Computed values

SevenNet-0 (machine-learned potential) predicts that Cs2F6FeLi (P-3m1) has a lowest optical phonon at the zone centre (negative if imaginary) of 25.81 cm⁻¹.

MACE-MPA-0 (machine-learned potential) predicts that LaP4Sr2Ta (C2/m) has a lowest optical phonon at the zone centre (negative if imaginary) of -61.72 cm⁻¹.

GGA-PBE predicts that MgSSeZn (P3m1) ((0001) plane strained biaxially by -2%) has a strain normal to the (0001) plane of 1.377 %.

r2SCAN meta-GGA gives ruthenium tetraoxide (RuO4) (C2/c) ((100) plane strained biaxially by +0.75%) a computed smallest direct gap of 2.669 eV.

GGA-PBE predicts that MgO (Fm-3m) has a transverse speed of sound in a polycrystal of 5.824 km/s and an elastic Debye temperature of 899.0 K. In the lab, MgO (Fm-3m) shows a transverse speed of sound of 6.049 km/s (rock salt, 300 K, Hill average of single-crystal elastic constants, ultrasonic pulse) and a Debye temperature of 946 K (limit as T approaches 0 K).

GGA-PBE gives C2CdHf4Sn (P-6m2) a formation energy of -0.72 eV/atom.

PET-OMat-S (machine-learned potential) predicts that Co2GeS2Se (P21) ((010) plane strained biaxially by +1.2%) has a volume of 14.9 Å³/atom.

rev-vdW-DF2 gives zinc tin trioxide (ZnSnO3) (R3m) ((0001) plane strained biaxially by -1.2%) a volume of 12.1 Å³/atom.

HSE06 hybrid DFT predicts that rutile MoO2 (P42/mnm) (started as rutile) has a net magnetic moment of 0.67 μB/atom.

GGA-PBEsol gives AgLaO6Ti2 (P4/mmm) a mean electron effective mass of 0.59 m_e.

GGA-PBE gives Br3ClLi4 (Pm-3m) a mean electron effective mass of 0.38 m_e.

SevenNet-l3i5 (machine-learned potential) predicts that B2Mn2TiV (Fmm2) has a volume of 9.9 Å³/atom.

RPBE gives Au3Li (Pm-3m) (keeping the NiAu3 lattice) a shear modulus (Hill average) of 26.98 GPa, a Young's modulus (Hill average) of 74.79 GPa, an elastic constant C11 of 127.1 GPa, an elastic constant C12 of 100.2 GPa, an elastic constant C44 of 42.85 GPa and a Poisson's ratio (Hill average) of 0.386.

PET-MAD-S 1.6 (machine-learned potential) gives Ba2O6SnTi (P4mm) ((001) plane strained biaxially by +0.5%) a volume of 13.7 Å³/atom.

r2SCAN meta-GGA gives InN3Sc2 (P4/mmm) a computed smallest direct gap of 0.757 eV.

SevenNet-l3i5 (machine-learned potential) gives ferroelectric lithium metaniobate (R3c) a volume of 11.1 Å³/atom. Experimentally, it has a volume of 10.61 Å³/atom (293 K, diffraction).

PBE+D3(BJ) predicts that Cd2Sb2Te5 (P-3m1) (+0.75% uniaxial strain along [11-20]) has a volume of 29.4 Å³/atom.

GGA-PBE predicts that Al6N8SiZn (Pm) (+1.5% (010) biaxial strain, out-of-plane dimension fixed) has a mean distance to the nearest neighbour of 1.861 Å, a shortest distance from Zn to its first shell of neighbours of 2.061 Å and a longest distance from Zn to its first shell of neighbours of 2.103 Å.

HSE06@PBE gives C2N2Se2Sr (C2/c) (-3.6% axial strain along [001] at fixed cross-section) a computed smallest direct gap of 4.236 eV.

PBE+D3(BJ) predicts that HfPtS4 (P2/m) (ε_[001] = -1.6%, uniaxial) has a lattice constant a of 5.651 Å, a lattice constant b of 3.605 Å, a lattice constant c of 5.789 Å, a density of 7.075 g/cm³, a mean distance to the nearest neighbour of 2.444 Å and a shortest distance from Pt to its first shell of neighbours of 2.420 Å.

GGA-PBE predicts that Cr2Fe2TiZr (Amm2) ((010) plane strained biaxially by -2%) has a longest distance from Cr to its first shell of neighbours of 2.538 Å and a strain normal to the (010) plane of 2.028 %.

revPBE predicts that CrNiAs (P-62m) (+6.75% shear strain between [11-20] and [1-100]) has a net magnetic moment of 1.05 μB/atom. Measurements on CrNiAs (P-62m) find a net moment of 0.37 μB/atom (at 4.2 K, from magnetisation, by an Arrott plot, on a polycrystal).

vdW-DF gives BrPW (P-6m2) a density of states within about 0.2 eV of the Fermi level of 0.911 states/eV per atom.

DFT-LDA gives CdMgSe2 (P63mc) (keeping the MgZnSe2 lattice) a computed smallest direct gap of 1.465 eV.

GGA-PBEsol gives beta-tritin tetranitride a lowest optical phonon at the zone centre (negative if imaginary) of 32.06 cm⁻¹.

SevenNet-0 (machine-learned potential) predicts that AlGaMn4P4 (C2/m) (remark: doubtful: it relaxed to a cell whose proportions differ from the given one's by over 8%) has a formation energy of -0.55 eV/atom.

DFT-LDA gives PdCrO2 (C2/m) (+3% uniaxial strain along [010]) a net magnetic moment of 0.00 μB/atom.

GGA-PBEsol gives BAlN2 (P-6m2) (remark: doubtful) a lattice constant c of 4.516 Å.

GGA-PBEsol predicts that CaF2 (Fm-3m) (-1.2% biaxial strain in the (001) plane) has a density of 3.317 g/cm³, a mean distance to the nearest neighbour of 2.333 Å, a shortest distance from Ca to its first shell of neighbours of 2.333 Å, a longest distance from Ca to its first shell of neighbours of 2.333 Å and a strain normal to the (001) plane of 0.700 %. In experiments on unstrained CaF2 (cubic, Fm-3m), the density is 3.18 g/cm³ (293 K).

rev-vdW-DF2 gives MoSSeTe2W (P3m1) (+1.5% (0001) biaxial strain, out-of-plane dimension fixed) a mean electron effective mass of 0.83 m_e.

LDA+U gives nickelous bromide (NiBr2) (R-3m) a largest spin moment on one atom of 1.552 μB. When it is measured, the ordered moment is 2 μB (for Ni).

MACE-MPA-0 (machine-learned potential) gives Pb2SeTe (P2/m) (P4/mmm ordering) an energy relative to the Pm order of 25.07 meV/atom.